Simulation summary

Task: estimate the HSE06@PBE result for a sheet of GaS (+0.8% uniaxial strain along a shortest lattice vector).
Answer: calculated smallest direct gap 3.600 eV

Q: What does HSE06@PBE give for w-BN [P63mc] (-1.2% uniaxial strain along [1-100])?
A: The calculated smallest direct gap is 9.960 eV.
In the lab, BN (hexagonal (h-BN), P63/mmc) shows a smallest direct gap of 6.45 eV (film, doped, 300 K, photocurrent excitation spectroscopy).

Q: What does PBE0 give for Sn₃GeO₈ [I4̄2m, #121] (at 5 GPa)?
A: The calculated smallest direct gap is 3.749 eV.

Q: What does HSE06 give for AlScO₃ [C2/m, #12]?
A: The calculated smallest direct gap is 6.436 eV.

Q: What does revPBE give for Si5Ge7N16 [P1]?
A: The calculated smallest direct gap is 3.645 eV.

Task: estimate the GW (G0W0@PBE) result for LiNaH₂ [P4/mmm, #123] (under biaxial strain of -2% in the (001) plane).
Answer: calculated smallest direct gap 6.100 eV

Q: What does PBEsol give for a sheet of In6Se5S (+2.4% biaxial strain in its plane)?
A: The calculated smallest direct gap is 1.346 eV.

Q: What does HSEsol give for Ti₂CaBaO₆ [P4/mmm, #123] (cell parameters taken from BaSrTi₂O₆)?
A: The calculated smallest direct gap is 3.451 eV.